Computed values

InAl3P3As(010) surface [Cm], 4.0 Å film by r2SCAN => surface energy σ 0.7 J/m^2
CuHg2GaTe4 [I-42m], Ni_Cu center, 1 in 4 by PBEsol (remark: doubtful) => energy of substitution 0.4 eV
wolframite-type magnesium molybdate, Zr_Mg center, 1 in 4 by DSH (remark: doubtful) => calculated largest energy gap near the Fermi level 2.176 eV [measured: MgMoO4 (C2/m): optical gap = 4.97 eV (the energy at which the edge's Urbach tails converge, from 100 to 500 K, by optical absorption, on a single crystal)]
BeAg2SnS4 [I-4] by MS0 => calculated E_gap 1.4 eV
CsCdInP2(100) surface [C2/m], 20.5 Å film by TASK => calculated smallest direct gap 1.697 eV
Ga2AlSb3 [Pmm2], neutral Ga_Sb center (site 1 of 4), 24-atom cell by LDA => calculated ε(lowest unoccupied) − ε(highest occupied) 0.000 eV
CaCuSb [P63/mmc] by PBEsol => a-axis lattice constant 4.409 Å, length of lattice vector c 8.052 Å [measured: a = 4.44, c = 8.14 Å (single crystal, single-crystal X-ray photographs)]
ZrV2Mn [Immm] by r2SCAN => volume 15 Å^3/atom
orthorhombic ruthenium diboride, Sb_Ru center, 1 in 8 by MS2 => average DOS within approximately ±0.4 eV of the Fermi level 0.296 states/eV per atom
beta-diniobium carbide [P-31m] by r2SCAN => average DOS within approximately ±0.4 eV of the Fermi level 0.438 states/eV per atom
CdSnAsSb [R3m] by r2SCAN => formation energy from the elements -0.1 eV per atom
Ti4BN2 [Cmcm], Se_B center, 1 in 6 by r²SCAN+D3(BJ)-ATM => average DOS within approximately ±0.4 eV of the Fermi level 0.408 states/eV per atom
Ta2CrSe6 [C2/m], isolated sheet, 2 layers by r²SCAN+rVV10 => average DOS within approximately ±0.2 eV of the Fermi level 0.289 states/eV per atom, spin polarization P close to the Fermi level -44.84 %, largest atomic spin magnetic moment 2.930 μ_B
Ta2NbCoWMo4 [Cm] by MACE-MPA-0 (machine-learned potential) => formation energy from the elements 0.0 eV per atom
CaCu4Zn4, (101) film, about 11 Å thick (on the ordered crystal's own axes), with Mn for the outermost Cu by HSE06 => average DOS within approximately ±0.2 eV of the Fermi level 0.355 states/eV per atom, spin polarization P close to the Fermi level -3.91 %, largest atomic spin magnetic moment 4.458 μ_B
CoCuF6 [C2/m], Ag_Cu center, 1 in 4 by rVV10 => average DOS within approximately ±0.4 eV of the Fermi level 0.598 states/eV per atom, spin polarization P close to the Fermi level -46.40 %, largest atomic spin magnetic moment 2.403 μ_B